Simulation summary

At the r2SCAN level, orthorhombic Ba2MgCdAu4Zn2 (C222) shows a computed band gap of 0.00 eV.
At the HSE06 level, rhombohedral InGa4PAs4 (R3m) (-0.75% biaxial strain in the (0001) plane) (remark: without LO-TO splitting) shows a highest zone-center phonon of 367 cm⁻¹.
At the HSE06 level, orthorhombic Sc2InGaN4 (Cmmm) (+1.2% biaxial strain in the (100) plane) shows a computed smallest direct gap of 1.470 eV.
At the PBEsol level, monoclinic CdAlSiN3 (P2_1) (-1.5% biaxial strain in the (100) plane) (remark: without LO-TO splitting) shows a highest zone-center phonon of 911 cm⁻¹.
According to MGGAC, monoclinic BaSr2CaTe4 (P2/m) (+1% biaxial strain in the (100) plane) has a computed smallest direct gap of 2.437 eV.
According to PET-OMAD-S (machine-learned potential), trigonal Cd2Zn4S3Se3 (P3m1) has an elastic constant C44 of 21.09 GPa, a Poisson's ratio (Hill average) of 0.326, a longitudinal speed of sound in a polycrystal of 4.338 km/s, a transverse speed of sound in a polycrystal of 2.205 km/s and an elastic Debye temperature of 260.5 K.
According to LDA, orthorhombic AuBiOSe (Cmme) has a volume of 18.9 Å³ per atom.
According to r2SCAN+D3(BJ), Zr3S5Te (P3m1) has a formation energy of -1.74 eV per atom.
At the PBEsol level, Y4RuCo (I422) shows a volume of 22.9 Å³ per atom.
At the HSE06 level, Ti3Ir2Ga3 (P-62m) shows a density of states within about 0.2 eV of the Fermi level of 0.175 states/eV per atom.
At the HSE06 level, trigonal ordered In0.75Ga0.25P (P3m1) shows a computed band gap of 1.31 eV. Experimentally, In0.75Ga0.25P (P63mc) has a band gap of 1.6 eV (nanostructure, 10 K, photoluminescence assigned to band-to-band emission).
At the r2SCAN level, hexagonal W3Te4 (P6_3/m) (-1.5% uniaxial strain along [1-100]) shows a density of states within about 0.4 eV of the Fermi level of 0.558 states/eV per atom, an energy relative to the unstrained cell of 1.357 meV/atom and a uniaxial stress, positive in tension of -1.251 GPa.
At the r2SCAN+D3(BJ)-ATM level, monoclinic Sr2ZrSnO6 (C2/m) shows an electron effective mass of 0.53 electron masses.
According to r2SCAN, cubic ordered Mg0.75Hg0.25S (P-43m) has a lattice constant a of 5.719 Å, a density of 3.566 g/cm³, a mean distance to the nearest neighbour of 2.462 Å, a shortest distance from Hg to its first shell of neighbours of 2.568 Å and a longest distance from Hg to its first shell of neighbours of 2.568 Å.
At the RPA@PBEsol level, tetragonal Fe2CuPt (P4/mmm) (remark: doubtful: it includes the strain energy of another functional's geometry) shows an energy of mixing from Fe3Pt and Cu3Pt in the Pm-3m structure of -14.84 meV/atom.
According to PBEsol, tetragonal CaHfIr2Al (I-4m2) (remark: without LO-TO splitting) has a highest zone-center phonon of 314 cm⁻¹.